{"compound": "Ag2BeSiTe4", "space_group": "#82", "method": "HSEsol", "calculated direct gap Eg^dir [eV]": 1.88, "calculated band gap in the presence of spin-orbit coupling [eV]": 1.51, "density [g cm⁻³]": 5.84, "formation energy with respect to competing phases [meV per atom]": -13}
{"compound": "Ge5Te6", "space_group": "#166", "method": "r2SCAN+rVV10", "elongation of the crystal's equilibrium form": 1, "degree of flatness of the equilibrium particle shape": 1.99, "Wulff area ratio A_{hkl}/A_total for the dominant form [%]": 48, "weighted surface energy of the Wulff shape [J/m2]": 0.28, "nanoparticle formation energy (size 5 nm) [eV atom⁻¹]": 0.033}
{"compound": "Er2Si2O7", "space_group": "P21/c", "method": "r²SCAN", "density [g cm⁻³]": 6.03, "formation energy with respect to competing phases [meV per atom]": -24, "lab value": "density = 5.98 g/cm³ (X-ray density)"}
{"compound": "δ′-NbN", "space_group": "#194", "system": "P in dilute solid solution", "method": "r²SCAN", "enthalpy of solution of P substituting for N [eV]": 1.76, "enthalpy of solution of P substituting for N at the solubility limit [eV]": 3.44, "volume change per P atom substituting for N [Å3]": 10.8}
{"compound": "ordered Cd0.25Zn0.75Se", "space_group": "#215", "method": "HSE06 with spin-orbit coupling", "ΔEg (smallest vertical gap minus band gap, HSE06 with SOC) [eV]": 0.00, "SOC-induced band gap narrowing (HSE06) [eV]": 0.14}
{"compound": "Na2Ni7O14", "space_group": "#2", "method": "r2SCAN+U", "gravimetric capacity when filled with Li [mAh/g]": 39}
{"compound": "NiZnGa", "space_group": "#131", "system": "(100)-oriented surface, non-spin-polarized", "method": "r²SCAN", "surface energy [J/m2]": 1.23}
{"compound": "Nb4Mo3Ru", "space_group": "#47", "system": "(010)-oriented surface", "method": "r²SCAN", "surface energy [J/m2]": 2.75}
{"compound": "Mn3GaN", "space_group": "Pm-3m", "system": "(100) surface", "method": "r²SCAN", "remark": "on the Mn2N side of (100), next to Mn", "r2SCAN energy of H2 fragments coadsorbed on neighboring sites [eV]": -0.38, "r²SCAN transition state energy for dissociative chemisorption of H2 [eV]": 0.39}
{"compound": "Sr4GeSiS8", "space_group": "#26", "method": "r2SCAN+rVV10", "formation energy [eV atom⁻¹]": -1.70}
{"compound": "HgIn4As4Se", "space_group": "R3m", "method": "the study of doping limits (r2SCAN+rVV10, against HSE06's band edges)", "upper limit of the Fermi level under n-type doping, measured down from the CBM [eV]": -0.65, "p-type doping limit above the VBM [eV]": 0.71}
{"compound": "Cs7Fe4F15", "space_group": "#14", "method": "r2SCAN+U", "density [g cm⁻³]": 4.65, "formation energy with respect to competing phases [meV per atom]": 9}
{"compound": "TaNb8", "space_group": "I4/mmm", "method": "r²SCAN", "magnetic moment [Bohr magnetons per atom]": 0.00}
{"compound": "K2ZnO2", "space_group": "#72", "method": "r2SCAN+rVV10", "formation energy [eV atom⁻¹]": -1.52}
{"compound": "K2Si4O9", "space_group": "#2", "method": "r²SCAN", "position of the hole polaron level relative to the valence band edge [eV]": 2.84, "hole self-trapping energy [eV]": 1.32}
{"compound": "La5IrAu2", "space_group": "#55", "system": "(100)-oriented surface", "method": "r2SCAN+rVV10", "workfunction [eV]": 2.73}
{"compound": "Nb3Sn", "space_group": "#86", "method": "r²SCAN", "average volume per atom [Å^3/atom]": 19.5, "lab value": "Nb3Sn (Pm-3n): volume = 18.64 Å³/atom (diffraction)"}
{"compound": "ordered Hf0.5Zr0.5N", "space_group": "#123", "system": "(110)-oriented surface", "method": "r²SCAN", "Ead of H using r²SCAN [eV]": -0.61}
{"compound": "Co2VSi", "space_group": "#225", "system": "(110)-oriented surface", "method": "r²SCAN", "surface energy [J/m2]": 2.46}
{"compound": "L12 Pt3Cd", "system": "(221)-oriented surface", "method": "r²SCAN", "surface energy [J/m2]": 1.51}
{"compound": "BaAl4S7", "space_group": "Pmn21", "system": "(210) surface", "method": "r²SCAN", "surface energy [J/m2]": 0.62}
{"compound": "Y2PdGe", "space_group": "#11", "method": "r2SCAN+rVV10", "average volume per atom [Å^3/atom]": 22.8}
{"compound": "Y6Al2N", "space_group": "#225", "system": "(110)-oriented surface", "method": "r2SCAN+rVV10", "remark": "perhaps lowered by a distortion", "surface energy [J/m2]": 1.35}
{"compound": "Ti5O8", "space_group": "#1", "method": "r²SCAN", "shear modulus [GPa]": 91, "Young's modulus of elasticity [GPa]": 239}